Simulation summary

crystal; space group; system; method; remark; net magnetic moment [μB/atom]; lab value
rhombohedral Al9Ca3Gd2; R3m; -; PBE+U; -; 0.00; -
Heusler Co2GaMn; -; -; PBEsol; -; 1.02; saturation moment per atom = 1 μB (L21 full Heusler, single crystal, SQUID magnetometry)
trigonal Se4SnV; P-3m1; +2.4% shear, axes [1-100] and [0001]; PBE+D3(BJ); -; 0.18; -
tetragonal O5VW; I4mm; cell parameters taken from HfWO5; PBE; -; 0.14; -
B20 MnSi; P213; +2% uniaxial strain along [110]; AM05; -; 0.46; unstrained MnSi (cubic B20, P213): saturation moment per atom = 0.2 μB (single crystal, SQUID magnetometry)
rhombohedral Fe3Ir3Pd; R3; -; PBEsol; doubtful; 1.20; -
perovskite O3SrV; -; +0.5% (111) biaxial strain; PBEsol; -; 0.00; -
layered Li2MnO3; C2/m; +1.6% [010] uniaxial strain; PBE+U; -; 0.00; -
L12 Fe3Ga; -; -2.4% [001] uniaxial strain; PBE; -; 1.75; -
CoF2; P42/mnm; +0.8% biaxial strain in the (001) plane; LDA; -; 1.00; -
tetragonal MnNb2O6; P42/mnm; under uniaxial strain of +1.6% in the [110] direction, other dimensions fixed; PBEsol; -; 0.56; -
cubic AlCo2W; Fm-3m; ferromagnetic (111) planes stacked antiferromagnetically; PBE; -; 0.00; -
rhombohedral BiFe2O6Ti; R3; -3% (11-20) biaxial strain; PBEsol; -; 0.01; -
tetragonal Ca2CoMnO6; P4/mmm; -; PBEsol; -; 0.47; -
Cr3PtAsP; Pmc21; -; PBE; -; 0.00; -
tetragonal As2Cr2Sr; I4/mmm; under uniaxial strain of +3.6% in the [001] direction, other dimensions fixed; BLYP; -; 0.00; -
Cu3Co2Ni; P-3m1; -; r²SCAN; -; 0.66; -
trigonal Mo3ReS4Se4; P3m1; -0.75% (0001) biaxial strain; PBE+D3(BJ); -; 0.04; -
GeCr3MnO7; P63; -; r²SCAN; -; 0.00; -
tetragonal Bi4Ca2FeMo; P-4m2; at 4.5 gigapascals; PBE; -; 0.32; -
hexagonal SeTeV; P-6m2; P-6m2 ordering, 5% unlike pairs; PBE+D3(BJ); -; 0.29; -
hexagonal AsCrNi; P-62m; -; AM05; -; 0.98; net moment = 0.37 μB/atom (at 4.2 K, from magnetisation, by an Arrott plot, on a polycrystal)
Co4N; Pm-3m; +1.6% uniaxial strain along [111]; LDA; -; 1.20; -
cubic As17Co6La6; I-43m; -; PBE; -; 0.00; -